First-principles data

monoclinic ordered Ba₀.₅Sr₁.₅BiInS₅ (space group Cm) by PET-OMat-S+D3(BJ) (machine-learned potential) → V/N 25 A^3/atom
cubic ordered Ca₃Si₀.₅Ge₀.₅O (space group Fm-3m) by BEEF-vdW → V/N 21 A^3/atom
orthorhombic Sb₄O₄TeS (space group Cmmm) by r²SCAN → V/N 17 A^3/atom
orthorhombic W₂ZnMo₃V₆ (space group Immm) by HSE → V/N 14 A^3/atom
tetragonal ordered Zr₀.₅Ti₀.₅PtSi (space group P-4m2), -1.6% biaxial strain in the (100) plane by GGA-PBEsol → V/N 17 A^3/atom
orthorhombic PbSi₅C₆ (space group Pmm2) by GGA-PBEsol → V/N 11 A^3/atom
tetragonal MnCeSi (space group P4/nmm) by GGA-PBEsol → V/N 18 A^3/atom
hexagonal Al₅Ga (space group P-6m2) by SevenNet-l3i5 (machine-learned potential) → V/N 17 A^3/atom
rhombohedral In₂Al₅As₄Bi₃ (space group R3m) by PET-MAD-S 1.6 (machine-learned potential) → V/N 28 A^3/atom
tetragonal ordered Nb₀.₂₅Ta₀.₇₅ (space group P4₂/mmc) by GGA-PBEsol → V/N 18 A^3/atom
trigonal InLi₂LaO₄ (space group P-3m1) by r²SCAN → V/N 16 A^3/atom
tetragonal CuNi₂Hf₃ (space group P4/mmm) by SevenNet-l3i5 (machine-learned potential) → V/N 16 A^3/atom
CrC4 (space group P4/mnc) by GGA-PBEsol → V/N 9 A^3/atom
Li3Ga (space group Fm-3m) by r²SCAN → V/N 16 A^3/atom
C15 Cr₂Nb, +2.4% uniaxial strain along [110] by PET-OMat-S (machine-learned potential) → V/N 14 A^3/atom; vs observed: unstrained Cr2Nb (Fd-3m): volume = 14.13 Å³/atom (diffraction)
tetragonal AlTa₄ (space group I4/m) by r²SCAN → V/N 18 A^3/atom
tetragonal AlNi₂AgO₄ (space group I-42m) by LDA+U → V/N 11 A^3/atom
rhombohedral MoBa₃O₆ (space group R-3) by HSE → V/N 18 A^3/atom
WIr3 (space group Pm-3m) by MS-B86bl → V/N 14 A^3/atom; vs observed: WIr3 (P63/mmc): volume = 14.35 Å³/atom (diffraction)
orthorhombic NiCaOS (space group Cmc2₁) by MACE-MPA-0 (machine-learned potential) → V/N 17 A^3/atom
monoclinic SiSeS (space group P2₁) by HSE06+D3 → V/N 26 A^3/atom
Rb4HClBr2 (space group P2/m), -2% uniaxial strain along [001] by r²SCAN+D4 → V/N 36 A^3/atom
LuMo5 (space group P4/mmm), -1% uniaxial strain along [100] by HSE12+SOC → V/N 17 A^3/atom
pyrite FeS2 (space group Pa-3), at 10 GPa by GGA-PBEsol → V/N 12 A^3/atom; vs observed: FeS2 (Pa-3) at ambient pressure: volume = 13.25 Å³/atom (295 K, diffraction)
Hf4C3N (space group Pm-3m) by SevenNet-l3i5 (machine-learned potential) → V/N 12 A^3/atom
orthorhombic FeMgO₄ (space group Pnc2) by GGA-PBEsol → V/N 10 A^3/atom
Ti2HfNbRu4 (space group P4/mmm) by MACE-MPA-0 (machine-learned potential) → V/N 16 A^3/atom
tetragonal WZnCa₂O₆ (space group I4/m) by PET-MAD-S 1.6 (machine-learned potential) → V/N 12 A^3/atom
tetragonal AgCuBeSiS₄ (space group I-4) by MACE-MPA-0 (machine-learned potential) → V/N 18 A^3/atom
MgRh5 (space group P-62m) by PET-OMat-S (machine-learned potential) → V/N 14 A^3/atom
wurtzite zinc monoselenide, at 2 GPa by Stillinger-Weber (force field) → V/N 22 A^3/atom; vs observed: ZnSe (P63mc) at ambient pressure: volume = 22.39 Å³/atom (diffraction)
monoclinic Ta₆C₅ (space group C2/m) by LDA → V/N 12 A^3/atom